Simulation summary

Calculations on a (110) film of PdNi4 (about 9 Å thick ({100} on the underlying cubic axes)) with HSE06 hybrid DFT yield a computed bandgap energy of 0.00 eV.
With HSE06 hybrid DFT, we obtain for Bi$_4$CdGa$_4$S(010) surface [R3m] (d$_{slab}$ = 6.6 Å) a computed bandgap energy of 0.69 eV.
With OFR2, we obtain for Ga-III [I4/mmm] a volume per atom of 17.4 Å³/atom. Measurements on Ga (Cmcm) find a volume of 18.68 Å³/atom (257 K, diffraction).
With HSE06+D3(BJ), we obtain for a sheet of TaSn3S2Se6 [P2/m] (1 layer) a computed bandgap energy of 0.00 eV.